Computed values

compound, symmetry, system, method, remark, result, observed
w-BN, P63mc, -, r2SCAN, -, c33 1064 GPa; c44 348.6 GPa; Poisson's ratio (Hill) 0.116; estimated Vickers hardness (empirical correlation) 60.98 GPa; polycrystalline longitudinal sound velocity 16.33 km/s; polycrystalline shear wave velocity 10.77 km/s, "Knoop hardness = 3400 kgf/mm² (wurtzite), longitudinal speed of sound = 16000 m/s (wurtzite, orientational average, inelastic X-ray scattering), transverse speed of sound = 11450 m/s (wurtzite, orientational average, inelastic X-ray scattering); BN (cubic, F-43m): Poisson's ratio = 0.15"
ordered NiGe₀.₂₅Si₀.₇₅, "Pm, monoclinic", -, MACE-MPA-0 (machine-learned potential), without LO-TO splitting, maximum zone-center phonon frequency (no LO-TO splitting) 360 cm-1, -
CuMnO₂, "P1̄, triclinic", using the NaMnO₂ cell parameters, PBE, "doubtful: the cells may differ in a second way, such as a distortion that only some of them made, so their differences needn't come from the stated change", nearest-neighbor distance averaged over all atoms 1.988 Å; mean bond length between the Cu site and its 6 nearest neighbours 2.389 Å, -
Mn₂AuZn, "P4/mmm, tetragonal", -, SevenNet-0 (machine-learned potential), not the ground state; without LO-TO splitting, maximum zone-center phonon frequency (no LO-TO splitting) 200 cm-1, -
chromium nitride, "P6₃mc, hexagonal", -, PBE, -, density of states within about 0.4 eV of the Fermi energy 0.625 states/eV per atom, -
ZnFe₂HfO₆, "R3, rhombohedral", -, PBE, -, calculated smallest direct gap 0.822 eV, -
Pb4C3Ge, P3m1, -, vdW-DF-cx, -, density of states within about 0.2 eV of the Fermi energy 0.277 states/eV per atom, -
Ni7Ge2Si2, P3m1, at 4 GPa, PBEsol, -, average volume per atom 11.4 Å³/atom, -
Sc₃InGa₂N₆, "P3m1, trigonal", -1.2% (0001) biaxial strain, r2SCAN, -, a 3.115 Å; unit-cell edge length c 15.29 Å; D_calc 6.114 g/cm³; nearest-neighbor distance averaged over all atoms 2.187 Å; minimum first-shell coordination distance d_min of Sc 2.207 Å; first-shell Sc bond distance (max.) 2.228 Å, -
ilmenite-type magnesium metagermanate, -, -, LDA, without LO-TO splitting, maximum zone-center phonon frequency (no LO-TO splitting) 706 cm-1, "highest zone-centre phonon = 719 cm⁻¹ (powder, 293 K, Raman spectroscopy)"
Ni3Cu3Sn2, Amm2, +1.2% biaxial strain in the (100) plane, PBE, -, a 4.263 Å; b-axis length 5.515 Å; unit-cell edge length c 9.471 Å; D_calc 9.012 g/cm³; nearest-neighbor distance averaged over all atoms 2.592 Å; minimum first-shell coordination distance d_min of Ni 2.594 Å, -
ordered Ge₁.₅Si₁.₅N₄, "P6̄, hexagonal", +0.5% (0001) biaxial strain, PBE, -, energy difference ΔE with respect to the unstrained lattice 0.748 meV atom⁻¹; mean biaxial stress (tension positive) 2.248 GPa, -
Ag₂InSb, "Pmma, orthorhombic", -, MACE-MPA-0 (machine-learned potential), without LO-TO splitting, maximum zone-center phonon frequency (no LO-TO splitting) 165 cm-1, -
selenium, "P3₁21, trigonal", -, PBE+D3(BJ), -, a 4.059 Å; unit-cell edge length c 5.136 Å; D_calc 5.368 g/cm³; nearest-neighbor distance averaged over all atoms 2.445 Å; minimum first-shell coordination distance d_min of Se 2.445 Å; first-shell Se bond distance (max.) 2.445 Å, "a = 4.366, c = 4.959 Å (grey hexagonal), density = 4.81 g/cm³ (gray (metallic), hexagonal, 293 K)"
WMoTe4, -, "sheet, +1.6% biaxial strain in its plane", PBE, "doubtful: the k-points may have missed a band edge, or a crossing of bands", ionisation energy 4.82 eV, -
KInSn, F-43m, -, PET-MAD-S 1.6 (machine-learned potential), -, bulk modulus B 26 GPa, -